Simulation summary

When a nanosheet of hafnium silicon telluride (+2% biaxial strain in its plane) is calculated with DFT (PBEsol) (remark: doubtful), the density of states N(E) averaged over approximately E_F ± 0.2 eV is 0.304 states/eV per atom and the elastic strain energy is 10.59 meV atom⁻¹.

We ran DFT (PBEsol) on SnGe3 (space group R3m) (+2% biaxial strain in the (11-20) plane) and found that its c is 20.90 Å, its density is 5.272 g/cm^3, its mean NN distance is 2.534 Å, its shortest Sn–neighbor distance in the first coordination shell is 2.613 Å, its distance from Sn to its farthest first-shell neighbor is 2.686 Å and its out-of-plane strain ε_⊥ for the (11-20) orientation is -1.129 %.

We ran rev-vdW-DF2 on 3R-tungsten diselenide (space group R3m) and found that its cell volume per atom is 20.7 Å³/atom. In the lab, WSe2 (P63/mmc) shows a volume of 20.15 Å³/atom (diffraction).

We ran MACE-MPA-0 (machine-learned potential) on ordered Ta0.25Nb0.75C (space group R-3m) and found that its E_f is -0.57 eV/atom.

When silver chloride (space group P6_3mc) is calculated with DFT (r2SCAN) (remark: doubtful: it includes the strain energy of another functional's geometry), the energy relative to the rock-salt phase is 51.19 meV atom⁻¹.

We ran PBE+D3(BJ) on diphosphorus triselenide (space group Pnma) and found that its hole effective mass (harmonic mean over directions) is 0.283 m0.

When CdMgO6Zn4 (space group Cm) is calculated with mBJ, the hole effective mass (harmonic mean over directions) is 1.159 m0.

We ran SevenNet-0 (machine-learned potential) on BaHf3O9Sr2 (space group P4/mmm) and found that its E_f is -3.41 eV/atom.

When ordered Na0.5Li0.5FeF3 (space group Amm2) is calculated with DFT (PBEsol), the net spin moment is 0.80 μB per atom.

When HfSSe (space group P2/m) is calculated with PBE0@PBE, the calculated minimum direct band gap is 2.112 eV.

We ran DFT (PBEsol) on In2O (space group Pn-3m) and found that its cell volume per atom is 22.0 Å³/atom.

When Ge2SbBiS5 (space group P3m1) is calculated with DFT (PBE), the calculated minimum direct band gap is 0.487 eV.

When cesium bismuth molybdate (space group P-3m1) is calculated with WC, the electron effective mass is 1.52 m0.

When Al2CuNi (space group P4/mmm) is calculated with DFT (PBEsol), the wavenumber of the lowest-lying optical phonon at the Brillouin zone centre (negative if imaginary) is 89.29 1/cm.

We ran DFT (PBE) on ordered In0.5Ga0.5AlO3 (space group Cm) (-1.5% biaxial strain in the (100) plane) and found that its distance from O to its farthest first-shell neighbor is 2.218 Å and its out-of-plane strain ε_⊥ for the (100) orientation is 1.770 %.

When InAuAl2P4 (space group Pmm2) (-1.6% uniaxial strain along [010]) is calculated with DFT (PBEsol), the unit-cell parameter a is 3.897 Å, the b is 7.490 Å, the c is 5.889 Å, the density is 4.730 g/cm^3, the mean NN distance is 2.380 Å and the shortest P–neighbor distance in the first coordination shell is 2.345 Å.

We ran PBEsol0 on diamond cubic Si (space group Fd-3m) and found that its calculated minimum direct band gap is 3.951 eV. In the lab, Si (Fd-3m) shows a smallest direct gap of 3.5 eV (298 K, at zone centre).

When Ag2BrF (space group Amm2) (at 8 GPa) is calculated with optB88-vdW, the density of states N(E) averaged over approximately E_F ± 0.2 eV is 0.040 states/eV per atom.

We ran GW (G0W0 from PBE) on layered hexagonal aluminum nitride (space group P6_3/mmc) and found that its calculated band gap is 4.74 eV. Experiment gives AlN (2H, P63mc) a band gap of 6.2 eV (direct).

We ran DFT-LDA on C2NbSi (space group P3m1) and found that its density of states N(E) averaged over approximately E_F ± 0.2 eV is 0.593 states/eV per atom and its mean Fermi velocity ⟨v_F⟩ is 3.043 10⁵ m/s.

When WMo2 (space group Fmmm) (on the lattice of NbMo2) is calculated with DFT (PBEsol), the density of states N(E) averaged over approximately E_F ± 0.2 eV is 0.581 states/eV per atom and the mean Fermi velocity ⟨v_F⟩ is 7.089 10⁵ m/s.

We ran DFT (PBEsol) on Co3NiGeSi3 (space group Pm) and found that its cell volume per atom is 11.8 Å³/atom.

When AlBP2 (space group P3m1) is calculated with GW (G0W0 from PBE), the calculated band gap is 1.10 eV.

When PbSeSnTe (space group P4/mmm) (+3% biaxial strain in the (001) plane, other dimensions held) is calculated with DFT (PBEsol), the elastic strain energy is 20.51 meV atom⁻¹ and the average in-plane normal stress (+ tensile, − compressive) is 3.394 GPa.